How well do first-principles methods describe La2CuSbS5 (Ima2)?

Band gap. Calculations give 2.96 eV with HISS, 1.74 eV with r2SCAN+D4, 1.52 eV with LDA, 1.35 eV with PBEsol, 1.44 eV with PBE, 2.42 eV with GW (G₀W₀@PBE), 1.76 eV with r²SCAN, 1.53 eV with rev-vdW-DF2, 1.34 eV with r2SCAN+rVV10 and 2.39 eV with HSE06. Measurements give 2.06 eV.